First-principles data

Formula	Symmetry	Case	Theory	Remark	Highest zone-center phonon frequency [cm⁻¹]	observed
hcp Sc	-	-	PET-OMAD-S (machine-learned potential)	without LO-TO splitting	190	highest zone-centre phonon = 230.5 cm⁻¹ (inelastic neutron scattering)
trigonal C1 Hf1 N1 Zr1	P3m1, No. 156	-	PBEsol	without LO-TO splitting	699	-
fluorite-type AuGa2	-	under 5 GPa pressure	r²SCAN	without LO-TO splitting	167	-
AlB2-type NbB2	P6/mmm, No. 191	-	PBEsol	without LO-TO splitting	818	-
perovskite KTaO3	-	+0.75% isotropic strain within the (001) plane	PBEsol	without LO-TO splitting	534	unstrained KTaO3 (Pm-3m): highest zone-centre phonon = 546 cm⁻¹ (single crystal, 300 K, hyper-Raman scattering)
tetragonal Al1 Nb1 Rh1 W1	P4mm, No. 99	-	PBEsol	without LO-TO splitting	334	-
hexagonal close-packed Ti	-	under 6 GPa pressure	PET-MAD-S 1.6 (machine-learned potential)	without LO-TO splitting	229	-
L12 AuCu3	-	under 8 GPa pressure	PET-OMAD-S (machine-learned potential)	without LO-TO splitting	246	-
rhombohedral F6 Li1 P1	R-3, No. 148	-	PBEsol	without LO-TO splitting	799	-
MgZnO2	P-6m2	+2% uniaxial strain along [1-100], other dimensions held	PET-OMat-S (machine-learned potential)	without LO-TO splitting	463	-
L12 Ag3Au	-	-	PET-OMAD-S (machine-learned potential)	without LO-TO splitting	169	-
trigonal C2 Pt1 Rb2	P-3m1, No. 164	fixed Cs2PtC2 cell	WC	without LO-TO splitting	1767	unstrained C2 Pt1 Rb2 (P-3m1): highest zone-centre phonon = 1833 cm⁻¹ (powder, Raman)
zinc-blende ZnSe	F-43m, No. 216	-	PBEsol	without LO-TO splitting	210	highest zone-centre phonon = 207 cm⁻¹ (zincblende, Raman scattering)
L10 TiAl	-	+3% biaxial strain in (001), no Poisson relaxation	r²SCAN	without LO-TO splitting	288	-
rhombohedral Te2 Tl1 Y1	R-3m, No. 166	-	PBEsol	without LO-TO splitting	175	-
rhombohedral Be1 Se1 Te1 Zn1	R3m, No. 160	-	PET-OMAD-S (machine-learned potential)	without LO-TO splitting	514	-
rock-salt BaS	Fm-3m, No. 225	-	r²SCAN	without LO-TO splitting	146	highest zone-centre phonon = 150 cm⁻¹ (infrared reflection TO mode)
tetragonal Ge2 Si2 Ta1 W1	P4/mmm, No. 123	-	MACE-MPA-0 (machine-learned potential)	without LO-TO splitting	359	-
NaP3	R-3m	-	PBEsol	without LO-TO splitting	744	-
rutile SnO2	P42/mnm	+0.5% uniaxial strain along [001]	PBEsol	without LO-TO splitting	732	unstrained SnO2 (rutile, P42/mnm): highest zone-centre phonon = 779.2 cm⁻¹ (powder, Raman)
zinc-blende BAs	-	[111] axis strained by +3.6%, remaining dimensions unchanged	PET-MAD-S 1.6 (machine-learned potential)	without LO-TO splitting	664	unstrained BAs (zinc blende, F-43m): highest zone-centre phonon = 698 cm⁻¹ (single crystal, 294 K, Raman spectroscopy)
C15 ZrV2	Fd-3m	on the lattice of ZrMo2	PET-OMat-S (machine-learned potential)	without LO-TO splitting	179	-
AlH3	R-3c	-	PET-OMAD-S (machine-learned potential)	without LO-TO splitting	1933	-
cubic Ag1 Al2 Cu1	Fm-3m, No. 225	-	PBEsol	without LO-TO splitting	239	-
CsCl-type LuCd	-	-	PBEsol	without LO-TO splitting	116	-
diamond cubic Sn	-	+0.5% isotropic strain within the (001) plane	PBEsol	without LO-TO splitting	182	Sn (alpha-Sn, diamond structure, Fd-3m): highest zone-centre phonon = 197 cm⁻¹ (film, Raman spectroscopy)
beta′-MgAg	-	+4.5% isotropic strain within the (001) plane	EAM (force field)	without LO-TO splitting	239	-
hexagonal B1 Ru1 Zr2	P63/mmc, No. 194	-	r²SCAN	without LO-TO splitting	525	-
trigonal Al3 Cu1 Ni1	P3m1, No. 156	-	EAM (force field)	without LO-TO splitting	308	-
cubic Be1 O4 W1	F-43m, No. 216	-	PET-OMat-S (machine-learned potential)	without LO-TO splitting	1039	-
tetragonal Al2 Ru1 Ta1	I4/mmm, No. 139	fixed TiTaAl2 cell	PET-OMAD-S (machine-learned potential)	without LO-TO splitting	310	-
hexagonal-diamond Ge	P63/mmc	-	PET-OMAD-S (machine-learned potential)	without LO-TO splitting	285	highest zone-centre phonon = 299 cm⁻¹ (4-layer polytype, powder, Raman)